DFT results

When YIn₂N₃ in No. 164 (lattice fixed to that of YSc₂N₃) is calculated with r2SCAN, the bulk modulus is 234 GPa.

When InGaAlP₃ in No. 44 is calculated with PBE+D3 (remark: doubtful: it includes the strain energy of another functional's geometry), the formation energy from the elements is -0.4 eV/atom.

When Co₂HfV₂ in No. 139 is calculated with PBEsol, the calculated band gap is 0.0 eV.

When hcp Hf in P63/mmc (+2% uniaxial strain along [11-20]) is calculated with r2SCAN, the a-axis length is 3.193 Å, the lattice parameter c is 5.012 Å, the ρ is 13.22 g/cm³, the mean nearest-neighbor separation is 3.115 Å, the minimum first-shell coordination distance d_min of Hf is 3.115 Å and the largest Hf–ligand distance in the first coordination shell is 3.257 Å. As measured, unstrained Hf (alpha, close-packed hexagonal, P63/mmc) has a = 3.197, c = 5.057 Å. As measured, unstrained Hf (hcp, P63/mmc) has a density of 13.31 g/cm³.

When rubidium hydroxide (RbOH) in No. 11 (ε_biax = +0.8% in the (001) plane) is calculated with PET-OMAD-S (machine-learned potential), the strain energy is 0.332 meV per atom and the average in-plane stress (σ_xx + σ_yy)/2 (tensile > 0) is 0.402 GPa.

We ran MACE-MPA-0 (machine-learned potential) on tetragonal strontium zirconate (uniaxial strain ∥ [110]: -1%) and found that its atomic volume is 14 Å^3/atom. In the lab, unstrained SrZrO3 (Pnma) shows a volume of 13.79 Å³/atom (diffraction).

We ran WC on ZrNbN₂ in No. 156 and found that its formation energy from the elements is -1.1 eV/atom.

We ran r2SCAN on LiCoOSe in No. 160 (remark: doubtful: it includes the strain energy of another functional's geometry) and found that its formation energy from the elements is -1.1 eV/atom.